{"compound": "BeCdSn2As4 (beryllium cadmium tin arsenide)", "space_group": "I-42m", "system": "Li incorporated on the Be sublattice, 1/5 substitution", "method": "r2SCAN meta-GGA", "lattice constant a [angstrom]": 5.899, "length of lattice vector c [angstrom]": 11.65, "avg. dopant–NN distance (4 neighbors) [angstrom]": 2.432, "change in cell volume per atom [%]": 1.274}
{"compound": "MgZr3Pt2PdAl2", "space_group": "Cm", "system": "neutral Al-on-Pt antisite defect, 27-atom cell, μ_i = μ_i(pure element)", "method": "DFT (PBEsol)", "formation energy E_f [eV]": 1.69}
{"compound": "MoPd6Al", "space_group": "P4/mmm", "method": "DFT-LDA", "remark": "doubtful: the smearing may have much effect on the result", "highest spin moment of any atom [μB]": 0.000}
{"compound": "Co-Pd compound Co5Pd", "space_group": "P-3m1", "system": "(10-10) face, film thickness 4.4 Å", "method": "HSE06 hybrid DFT", "remark": "doubtful: the cells may be in different spin or electronic states, so their differences needn't come from the stated change", "net magnetization [μB per atom]": 1.73}
{"compound": "Co-Pd-Ni compound Co2Pd3Ni4", "space_group": "C2/m", "system": "(110) face, film thickness 10.2 Å", "method": "r2SCAN+rVV10", "remark": "doubtful: it includes the strain energy of another functional's geometry", "surface energy σ [J m⁻²]": 2.50}
{"compound": "AgIn5Te8", "space_group": "P-42m", "system": "Se substituting for Te (next to 1 Ag and 2 In), 1 in 16", "method": "HSE06 hybrid DFT", "calculated largest energy gap near the Fermi level [eV]": 1.036, "calculated E_LUMO − E_HOMO [eV]": 1.036, "lab value": "undoped AgIn5Te8 (P-42m): band gap = 1.11 eV (optical)"}
{"compound": "MgSc2SnO6 (magnesium scandium tin oxide)", "space_group": "P-3m1", "system": "(10-10) face, film thickness 11.6 Å", "method": "r2SCAN+D3(BJ)-ATM", "conduction band minimum below the vacuum level [eV]": 3.54}
{"compound": "BaAgAsTe3", "space_group": "P21/m", "method": "r2SCAN meta-GGA", "calculated smallest direct gap [eV]": 0.378}
{"compound": "La-Zr-Ir compound LaZr2Ir2", "space_group": "I4/mmm", "system": "neutral La-on-Zr antisite defect, 25-atom host supercell", "method": "r2SCAN meta-GGA", "average outward breathing displacement of the defect's nearest neighbours [angstrom]": 0.137, "maximum host-atom displacement Δr_max [angstrom]": 0.148}
{"compound": "HfZrMoZn", "space_group": "F-43m", "system": "neutral H interstitial, 32-atom cell", "method": "DFT (PBEsol)", "N(E) within ~0.4 eV of E_F [states/eV per atom]": 0.758}
{"compound": "SrZn11", "space_group": "I41/amd", "system": "Cd substituting for Zn (site 1 of 3), 1 in 22", "method": "PET-OMat-S (machine-learned potential)", "substitutional energy [eV]": 0.02}
{"compound": "Nb-Zr-V compound Nb16ZrV", "space_group": "C2/m", "method": "SevenNet-l3i5 (machine-learned potential)", "maximum zone-centre vibrational frequency of the computational cell [cm⁻¹]": 215.4, "alloy formation enthalpy from the I4/mmm parent compounds Nb8V and Nb8Zr [meV atom⁻¹]": 10.35}
{"compound": "Ti-Co-Ga compound Ti2CoGa", "space_group": "P4/mmm", "system": "(110) face, film thickness 3.9 Å", "method": "HSE06 hybrid DFT", "calculated band gap [eV]": 0.00}
{"compound": "Sc-Pd compound Sc3Pd2", "space_group": "P4/mbm", "system": "(100) face, film thickness 3.6 Å", "method": "PBEsol+DMFT", "calculated band gap [eV]": 0.00}
{"compound": "Mg4SnS3Te2", "space_group": "Cm", "method": "HSE06 hybrid DFT", "median ħω of optical transitions [eV]": 4.819}
{"compound": "Mg-Ga compound Mg2Ga5", "space_group": "I4/mmm", "system": "neutral Ga vacancy (8-fold site), supercell of 28 atoms, under magnesium-rich conditions", "method": "DFT (PBEsol)", "formation energy E_f [eV]": 0.96}